Calculated properties

PBEsol run on Eu3HgSTe3 (R3m) finished: density of states within about 0.2 eV of the Fermi level = 1.846 states/eV per atom, spin polarisation near the Fermi level = 92.22 %, largest spin moment on one atom = 6.797 μB
PBEsol run on K5CuAs2 (R-3m) finished: shear modulus (Hill average) = 7.71 GPa, Young's modulus (Hill average) = 20.43 GPa, elastic constant C11 = 36.47 GPa, elastic constant C12 = 15.99 GPa, elastic constant C13 = 4.78 GPa
LDA run on Sr3Ta2TiO9 (P-3m1), -2.4% uniaxial strain along [11-20] finished: density of states within about 0.4 eV of the Fermi level = 0.204 states/eV per atom, energy relative to the unstrained cell = 5.700 meV/atom, uniaxial stress, positive in tension = -6.211 GPa
AM05 run on B2 CoGa finished: volume = 11 Å³/atom; vs measured: volume = 11.92 Å³/atom (diffraction)
LDA run on CoPtPdNi5 (P4/mmm) finished: energy of formation = 0.0 eV/atom
PBEsol run on tetragonal SrSnO3 (I4/mcm) finished: mean electron mass = 0.29 m_e
PBEsol run on Pt2RhCoAl4 (Cmmm) finished: energy of formation = -0.9 eV/atom
mBEEF run on SnMoS2Se2 (C2/m) finished: density of states within about 0.2 eV of the Fermi level = 0.539 states/eV per atom
MACE-MPA-0 (machine-learned potential) run on DyPd2Pb (Fm-3m) finished: energy of formation = -0.7 eV/atom
r2SCAN run on MoWTl2O8 (Pmmm) finished: volume = 13 Å³/atom
PBEsol run on Pb2MgZnSe4 (Pmmm), lattice fixed to that of Pb2CdZnSe4 finished: density of states within about 0.2 eV of the Fermi level = 0.163 states/eV per atom
PBEsol+SOC run on Fe5Co2Sn (I4/mmm) finished: density of states within about 0.2 eV of the Fermi level = 0.893 states/eV per atom, largest spin moment on one atom = 2.559 μB, largest orbital moment on one atom, in size = 0.070 μB
r2SCAN run on SrPd2ZnAl (I-4m2) finished: elastic constant C33 = 107.8 GPa, elastic constant C44 = 30.39 GPa, Poisson's ratio (Hill average) = 0.370, longitudinal speed of sound in a polycrystal = 4.072 km/s, transverse speed of sound in a polycrystal = 1.850 km/s, elastic Debye temperature = 228.8 K
SCAN run on PbLaN (P4/nmm) (remark: doubtful: it includes the strain energy of another functional's geometry) finished: energy of formation = -0.9 eV/atom
r2SCAN run on Nb5Cr2 (R-3m), lattice fixed to that of Nb5Mo2 finished: density of states within about 0.2 eV of the Fermi level = 1.136 states/eV per atom
r2SCAN run on TiCr5Ga2 (P-4m2), uniaxial [100] strain of +3% (remark: doubtful) finished: mean distance to the nearest neighbour = 2.304 Å